Simulation summary

- ordered In0.8Ga0.2P0.6As0.4 in Imm2, No. 44: DFT (LDA) (remark: doubtful: the gap is so narrow that the bands may be crossed or inverted) calculated band-gap energy 0.1 eV
- C15H10O2 in P-1, No. 2, under an applied pressure of 4.5 GPa: non-SCC DFTB+LJ (tight binding) calculated band-gap energy 2.3 eV
- TlU2Se6 in Immm, No. 71, +1.2% (001) biaxial strain: DFT-PBEsol calculated band-gap energy 0.0 eV
- YAg2In2 in I4/mmm: v2-sregTM calculated band-gap energy 0.0 eV
- Mo3CAs in Cmcm, No. 63, +1% (001) biaxial strain: MS1 calculated band-gap energy 0.0 eV
- pyrochlore Sc2Si2O7 in Fd-3m: DFT-PBEsol calculated band-gap energy 3.8 eV
- AlAg in Pm-3m, No. 221, lattice fixed to that of AgIn: DFT (LDA) calculated band-gap energy 0.0 eV
- Zn2Rh4TiGe in P4/mmm, No. 123, +2% (001) biaxial strain: DFT-HSE06 calculated band-gap energy 0.0 eV
- C4H10N2O4 in P212121, No. 19: r2SCAN+D3(BJ) calculated band-gap energy 5.3 eV [expt.: optical gap = 5.1 eV (single crystal, UV-vis absorbance and diffuse reflectance edge)]
- BSeS in P-1, No. 2: HSE06+D3 calculated band-gap energy 2.8 eV
- SnHfSe2Te2 in P3m1, No. 156, under an applied pressure of 6 GPa: mBEEF calculated band-gap energy 0.0 eV
- Mo3V in Fm-3m, No. 225, under an applied pressure of 7.5 GPa: HISS calculated band-gap energy 0.0 eV
- Ta2PbKO6 in Fm-3m, No. 225, -2% [110] uniaxial strain: WC calculated band-gap energy 0.0 eV
- Sr2TeI2 in R-3m, No. 166: rev-vdW-DF2 calculated band-gap energy 2.7 eV
- GaAlSe3 in Cmc21, +2% uniaxial strain along [001]: r2SCAN+D3(BJ) calculated band-gap energy 1.3 eV
- Cd8NbTi in P4/m, No. 83, lattice fixed to that of TiNbAu8: DFT-HSE06 calculated band-gap energy 0.0 eV
- PdCoPt6Fe8 in P-1, No. 2, under an applied pressure of 10 GPa: DFT-r2SCAN calculated band-gap energy 0.0 eV
- C12H14Cl2N2O8 in P-1, No. 2, under an applied pressure of 1.5 GPa: HSE06+D3 calculated band-gap energy 4.8 eV
- Ca3GeO in Imma, No. 74, -1% [100] uniaxial strain: DFT-HSE06 calculated band-gap energy 0.6 eV [expt.: unstrained Ca3GeO (Imma): band gap = 0.8 eV (powder, diffuse reflectance)]
- Y2Mg2O5 in P63/mmc, No. 194: DFT-HSE06 calculated band-gap energy 4.5 eV
- ordered CaS0.8Se0.2 in C2/m, No. 12: OFR2 calculated band-gap energy 2.4 eV
- Bi3Al4Sb in I4mm, No. 107: DFT-HSE06 (remark: doubtful: it relaxed to a cell whose proportions differ from the given one's by over 8%) calculated band-gap energy 0.0 eV
- ordered Sn0.2Si0.8 in I-4m2, No. 119, -1% (001) biaxial strain: DFT-HSE06 calculated band-gap energy 0.8 eV
- ordered Zn0.25Hg0.75P2 in C2/m, No. 12, -0.75% (100) biaxial strain: HSE06+D3(BJ) calculated band-gap energy 0.0 eV
- Rh2YP2 in P4/nmm, No. 129, +2% [001] uniaxial strain, lateral dimensions fixed: DFT-r2SCAN calculated band-gap energy 0.0 eV
- CuAuSb in P213, No. 198: DFT-HSE06 calculated band-gap energy 0.0 eV
- Cd2Mg2CsAs3 in P-4m2, No. 115: DFT-HSE06 calculated band-gap energy 1.4 eV
- CdH12TeO9 in R3, No. 146, under an applied pressure of 3 GPa: DFT-r2SCAN calculated band-gap energy 4.8 eV
- TbPdC2 in Amm2: DFT-r2SCAN calculated band-gap energy 0.0 eV
- Zr8SiC3 in R-3m, No. 166, under an applied pressure of 12 GPa: MGGAC calculated band-gap energy 0.0 eV
- VMg2O3 in C2/m, No. 12: DFT-HSE06 calculated band-gap energy 2.9 eV
- ordered Cu2GeTe0.5S0.5Se2 in Cm, No. 8, -3% (010) biaxial strain: r2SCAN+D3(BJ) calculated band-gap energy 0.3 eV